With DFT (LDA), we obtain for cubic ordered Mg₀.₇₅Zn₀.₂₅O [Pm3̄m] a mean atomic volume of 9.2 Å3/atom.

Calculations on cubic RuCoAl₂ [Fm3̄m] (-2.4% uniaxial strain along [111]) with DFT-PBEsol yield a mean atomic volume of 12.1 Å3/atom.

Calculations on tetragonal CaOsO₃ [I4/mcm] with DFT-PBE yield a mean atomic volume of 12.0 Å3/atom.

With PBE+D3(BJ), we obtain for TiReSe4 [P-6m2] a mean atomic volume of 20.3 Å3/atom.

With PBE+D3, we obtain for hexagonal Sb₂Si₃O₉ [P6₃/m] a mean atomic volume of 13.9 Å3/atom.

With DFT-PBE, we obtain for Hf3Ti5N8 [Pmmm] (-0.8% uniaxial strain along [100]) a mean atomic volume of 10.5 Å3/atom.

When unstrained VC (Fm-3m) is measured, the volume is 9.14 Å³/atom (diffraction). Calculations on WC-type VC (-1% biaxial strain in the (0001) plane) with DFT-PBEsol yield a mean atomic volume of 8.9 Å3/atom.

As measured, unstrained LaScO3 (Pnma) has a volume of 13.31 Å³/atom (diffraction). Calculations on orthorhombic LaScO₃ [Pnma] (-1% biaxial strain in the (001) plane) with DFT-PBEsol yield a mean atomic volume of 13.0 Å3/atom.

Experiment gives GaN (P63mc) a volume of 11.52 Å³/atom (diffraction). With MACE-MPA-0 (machine-learned potential), we obtain for rhombohedral GaN [R3̄m] a mean atomic volume of 12.5 Å3/atom.

Calculations on rhombohedral Ti₅RuAlC₃ [R3m] (+3% uniaxial strain along [0001]) with MACE-MPA-0 (machine-learned potential) yield a mean atomic volume of 12.9 Å3/atom.

With PET-OMat-S (machine-learned potential), we obtain for tetragonal ordered CeTe₀.₅S₀.₅ [P4/mmm] (+0.5% biaxial strain in the (100) plane) a mean atomic volume of 28.6 Å3/atom.

When unstrained HfO2 (P21/c) is measured, the volume is 11.53 Å³/atom (diffraction). Calculations on m-HfO₂ (+1.2% biaxial strain in the (001) plane) with DFT-PBEsol yield a mean atomic volume of 11.4 Å3/atom.